rock-salt CaO (Fm-3m): calculated and measured properties

Volume: measured: 13.97 Å³/atom (293 K, diffraction); 13.92 Å³/atom (298 K, diffraction); 13.92 Å³/atom (300 K, diffraction); 13.91 Å³/atom (diffraction) | calculated: PBEsol+D4 13.4 Å³/atom; r2SCAN 13.78 Å³/atom; RPBE 14.61 Å³/atom; PBE0 13.8 Å³/atom; HSE06 13.81 Å³/atom; RPBE+D3 14.23 Å³/atom; SCAN 13.83 Å³/atom; MACE-MPA-0 (a learned potential that was trained on PBE), at its own relaxed structure and not DFT's 14.1 Å³/atom; LDA 13.1 Å³/atom; PW91 14.09 Å³/atom; r²SCAN0 13.65 Å³/atom; r²SCAN+D3(BJ) 13.7 Å³/atom; PBEsol 13.55 Å³/atom; vdW-DF-cx 13.6 Å³/atom
Grüneisen parameter at 300 K: measured: 1.27; 1.35 (300 K); 1.31 | calculated: r2SCAN 1.544; PBE 1.651; r²SCAN, quasi-harmonic to first order 1.57; first-order quasi-harmonic phonons in HSE06 (with r²SCAN's k-mesh correction) 1.6; LDA 1.552; PBEsol 1.599; PET-OMAD-S (machine-learned potential) 1.525
Lattice constant a: measured: 4.811 Å; 4.812 Å (NaCl type) | calculated: r2SCAN 4.809 Å; SCAN 4.782 Å; revTPSS 4.806 Å; PBE 4.831 Å; PBE0 4.798 Å; B3LYP 4.832 Å; optB88-vdW 4.795 Å; HSE06 4.798 Å; PBEsol 4.776 Å; r²SCAN0 4.779 Å; vdW-DF-cx 4.774 Å; LDA 4.71 Å; HSE06+D3 4.738 Å; LAK 4.819 Å
C12: measured: 59 GPa (NaCl type, single crystal, 298 K); 62.4 GPa (B1, single crystal, 295 K); 57.67 GPa (B1) | calculated: LDA 63.07 GPa; BLYP 57.8 GPa; AM05 57.95 GPa; r²SCAN+D3 59 GPa; vdW-DF2 55.9 GPa; rigid-ion Morse (force field) 45.59 GPa; LAK 59.5 GPa; PBE0 61.4 GPa; r²SCAN+rVV10 59.1 GPa; PBEsol 58.81 GPa; revTPSS 55 GPa; r2SCAN 58.4 GPa; HSE06 61.4 GPa; PBE 57.5 GPa
Thermal expansion at 300 K: measured: 13.8 10⁻⁶/K (273 to 1973 K); 13 10⁻⁶/K (ceramic, 298 to 673 K, 96.3% dense); 13.6 10⁻⁶/K (293 to 1473 K) | calculated: fully quasi-harmonic phonons in HSE06 (with r²SCAN's k-mesh correction) 12.7 10⁻⁶/K; LDA 10.58 10⁻⁶/K; PET-OMAD-S (machine-learned potential) 12.01 10⁻⁶/K; r²SCAN, quasi-harmonic to first order 11.57 10⁻⁶/K; PBE 13.05 10⁻⁶/K; first-order quasi-harmonic phonons in HSE06 (with r²SCAN's k-mesh correction) 12 10⁻⁶/K; PBEsol 11.82 10⁻⁶/K; r2SCAN 11.6 10⁻⁶/K
Highest zone-center phonon (calculated without LO-TO splitting): measured: 311 cm⁻¹; 295 cm⁻¹ (infrared dielectric response) | calculated: PBE 258.1 cm⁻¹; LDA 291.4 cm⁻¹; HSE06+D3 305 cm⁻¹; N12 266.5 cm⁻¹; PBE0 279 cm⁻¹; r2SCAN 284 cm⁻¹; PBEsol+D4 280.1 cm⁻¹; PET-OMAD, harmonic, on a structure that the potential relaxed and DFT didn't 270 cm⁻¹; HSE06 277 cm⁻¹; PET-OMat-S (machine-learned potential) 255.4 cm⁻¹; PBEsol 274.3 cm⁻¹; rVV10 276 cm⁻¹; B3LYP 268 cm⁻¹; vdW-DF3-opt2 281 cm⁻¹